GFN1-xTB (tight binding) predicts that Ga$_4$NP$_2$As [No. 160] has a mean atomic volume of 20.6 Å³ per atom. GGA-PBE gives Na$_3$Mg$_3$FeGe$_4$ [No. 186] a mean atomic volume of 21.9 Å³ per atom. SevenNet-l3i5 (machine-learned potential) gives In$_3$P$_2$As [No. 156] a mean atomic volume of 27.5 Å³ per atom. rev-vdW-DF2 predicts that Zr2SiN3 [P-3m1] has a mean atomic volume of 10.7 Å³ per atom. PET-OMat-S (machine-learned potential) gives GeSe2 [I-42d] (+3% uniaxial strain along [001]) a mean atomic volume of 29.9 Å³ per atom. optB88-vdW predicts that fcc Pt has a mean atomic volume of 15.8 Å³ per atom. As measured, it has a volume of 15.09 Å³/atom (diffraction). SevenNet-0 (machine-learned potential) predicts that Pb7S4Se3 [R-3m] has a mean atomic volume of 28.4 Å³ per atom. r2SCAN meta-GGA predicts that Ga₆InAlSb₈ [F4̄3m, No. 216] ((110) in-plane biaxial strain of +1%) has a mean atomic volume of 30.1 Å³ per atom. DFT-LDA predicts that LuGa3 [Pm-3m] has a mean atomic volume of 17.1 Å³ per atom. Experimentally, it has a volume of 18.11 Å³/atom (diffraction). GGA-PBE predicts that SnSi$_2$O$_6$ [No. 21] has a mean atomic volume of 16.6 Å³ per atom. MACE-MPA-0 (machine-learned potential) gives YScO$_3$ [No. 194] a mean atomic volume of 13.9 Å³ per atom. GGA-PBEsol predicts that YHf2Zr [P-6m2] (at 1 GPa) has a mean atomic volume of 23.3 Å³ per atom. DFT-LDA predicts that 1T-TiS$_2$ [No. 164] has a mean atomic volume of 17.2 Å³ per atom. As measured, it has a volume of 19.14 Å³/atom (diffraction). r2SCAN+rVV10 predicts that P-AuBr has a mean atomic volume of 27.4 Å³ per atom. In the lab, it shows a volume of 28.02 Å³/atom (diffraction). MACE-MPA-0 (machine-learned potential) gives Th$_2$Zn$_{17}$ [No. 166] a mean atomic volume of 16.6 Å³ per atom. Experiment gives it a volume of 16.35 Å³/atom (diffraction). RPBE gives calcite CaCO$_3$ [No. 167] a mean atomic volume of 13.2 Å³ per atom. Experiment gives it a volume of 12.26 Å³/atom (diffraction).